DFT results

In the lab, MnGeO3 (Pbca) shows a volume of 12.20 Å³/atom (diffraction). We ran revPBE on MnGeO3 (space group Pbca) and found that its average volume per atom is 13.2 Å3/atom.
We ran DFT (PBE) on perovskite rubidium cobalt fluoride and found that its average volume per atom is 14.6 Å3/atom.
As measured, FeSe2 (Pnnm) has a volume of 16.61 Å³/atom (diffraction). When marcasite-type FeSe2 (space group Pnnm) is calculated with DFT (r2SCAN), the average volume per atom is 16.4 Å3/atom.
We ran PBE+D3 on half-Heusler LiCdP (space group F-43m) and found that its average volume per atom is 18.1 Å3/atom.